At the MACE-MPA-0 (machine-learned potential) level, ZrO2 in Pbcn (+6.75% shear deformation between [100] and [001]) shows a strain energy per atom of 18.66 meV atom⁻¹ and a shear stress component of 6.637 GPa.
At the DFT-PBE level, AlIn2GaN4 in Cm (+2.25% shear deformation between [010] and [100]) shows an electron effective mass of 0.10 m_0.
At the DFT-HSE06 level, TiBr2 in Fm-3m shows a net magnetic moment μ of 0.67 Bohr magnetons per atom.
According to DFT (LDA), ordered Mg0.5Zn0.5Cl2 in C2/m ((100) in-plane biaxial strain of +1.6%) (remark: doubtful) has an orientationally averaged effective hole mass (harmonic average) of 1.974 m_0.
At the LAK level, SnGe in F-43m shows a volume per atom of 30.6 A^3/atom.
At the DFT (LDA) level, LaCu2Si2 in I4/mmm (+3% uniaxial strain along [110]) shows a density of states N(E) averaged over approximately EF ± 0.2 eV of 0.296 states/eV per atom, a strain energy per atom of 6.626 meV atom⁻¹ and a longitudinal stress in uniaxial tension (+) or compression (−) of 4.040 GPa.
At the DFT-PBE level, Sr2MnO4 in I4/mmm shows a computed VBM–CBM gap of 0.61 eV.
According to DFT-PBE, Li3AgO3 in P4_2/mnm has a volume per atom of 10.9 A^3/atom.
At the PBE0 level, SnSSe in Cc (+1.6% uniaxial strain along [010], other dimensions held) shows a computed VBM–CBM gap of 3.23 eV. Experimentally, SnSSe (alloy, P-3m1) has a band gap of 1.59 eV (nanostructure, diffuse reflectance).
According to DFT-PBE, TlTaO4 in Cmc2_1 has an electron effective mass of 0.37 m_0.
According to DFT-PBE, CdCuF3 in P2/m has a computed VBM–CBM gap of 0.84 eV.
At the DFT-PBE level, Cd2ZnS2Se in P3m1 (uniaxial strain ∥ [11-20]: +3.6%, transverse dimensions constant) (remark: doubtful) shows a static dielectric constant ε0 of 11.4.
According to DFT-PBE, Zr5TiCr4Ga6 in Amm2 has a volume per atom of 17.0 A^3/atom.
At the DFT-PBE level, Al3PAs2 in P3m1 shows an orientationally averaged effective hole mass (harmonic average) of 0.266 m_0, a modulus of rigidity (Hill average) of 42.15 GPa, an aggregate Young's modulus Y (VRH) of 105.8 GPa, a C11 of 136.1 GPa and a C12 of 44.32 GPa.
According to PET-MAD-S 1.6 (machine-learned potential), Ba6GeN2Te in P-6m2 ((0001) in-plane biaxial strain of -1%) has a volume per atom of 31.9 A^3/atom.
At the DFT (LDA) level, TaMoS2Se2 in P3m1 (+2.25% shear deformation between [1-100] and [11-20]) shows a density of states N(E) averaged over approximately EF ± 0.2 eV of 0.441 states/eV per atom.
At the DFT-PBE level, Zn3S2Te in I-4m2 shows an enthalpy of formation of -0.65 eV/atom.
According to MACE-MPA-0 (machine-learned potential), Ag2PdAl in P3m1 (at 2.5 GPa) has a volume per atom of 16.4 A^3/atom.
At the DFT-r2SCAN level, BaSnN3 in Pm-3m (pressure: 3 GPa) shows a lowest optical-branch frequency at the BZ center (negative for an imaginary mode) of 131.4 cm⁻¹.
At the DFT-HSE06 level, sphalerite-type CdTe (+1.2% [111] uniaxial strain) shows a computed lowest direct bandgap of 1.243 eV. Measurements on unstrained CdTe (zinc blende, F-43m) find a band gap of 1.5 eV.
According to PET-OMAD-S (machine-learned potential), Sn3N4 in P31c has an incompressibility of 128 GPa. Experiment gives Sn3N4 (Fd-3m) a bulk modulus of 158 GPa (powder, high-pressure X-ray diffraction in argon).
At the SevenNet-l3i5 (machine-learned potential) level, Ba2TiPbO6 in P4/mmm shows a C44 of 73.15 GPa.
At the r²SCAN+rVV10 level, Co2P2S3Se3 in R3 shows an enthalpy of formation of -0.30 eV/atom.
According to DFT-PBE, Lu2InGaO6 in P-3m1 has a volume per atom of 13.9 A^3/atom.
According to DFT-PBE, a freestanding sheet of Cr2I2ClBr3 (remark: doubtful) has a CBM depth below vacuum of 4.89 eV.
According to PET-OMat-S (machine-learned potential), ordered Ta0.5Nb0.5P in P-6m2 has a modulus of rigidity (Hill average) of 120.3 GPa, an aggregate Young's modulus Y (VRH) of 298.2 GPa, a C11 of 276.4 GPa, a C12 of 121.7 GPa, a C13 of 130.3 GPa and a C33 of 438.9 GPa.
According to rSCAN, NiAgIn in P3m1 (-1% [1-100] uniaxial strain) has a density of states N(E) averaged over approximately EF ± 0.2 eV of 0.466 states/eV per atom.
At the DFT-PBE level, In2GaAlO6 in Cm shows an enthalpy of formation of -1.90 eV/atom.
At the DFT (LDA) level, ThCr2Si2-type YIr2Si2 (pressure: 9 GPa) shows a density of states N(E) averaged over approximately EF ± 0.2 eV of 0.334 states/eV per atom.
At the DFT-PBEsol level, Ba2ZrSnO6 in P4/mmm (-1.5% [001] uniaxial strain) shows an electron effective mass of 0.32 m_0.
According to DFT-PBEsol, perovskite RbMnF3 (+2% equibiaxial strain in (001), other strain components zero) (remark: doubtful) has an orientationally averaged effective hole mass (harmonic average) of 2.984 m_0.
According to DFT-PBE, CsLuHf2O6 in Pmm2 (remark: doubtful) has an orientationally averaged effective hole mass (harmonic average) of 2.309 m_0.